PBE0-1/3 predicts that KCu3O2 [P-3m1] (on the lattice of RbCu3O2) has a calculated band gap of 4.07 eV.
optB88-vdW predicts that Sr2SiSe5 [Cm, #8] (at the lattice parameters of Ba2SiSe5) has a calculated band gap of 0.91 eV.
MS0 predicts that RbAgZnS2 [C2/c, #15] has a calculated band gap of 1.60 eV. Experiment gives RbAgZnS2 (alloy, I4/mmm) a band gap of 2.05 eV (UV-vis diffuse reflectance).
r²SCAN predicts that Mg2LaSc3Zr2O2 [Fmmm, #69] has a calculated band gap of 0.00 eV.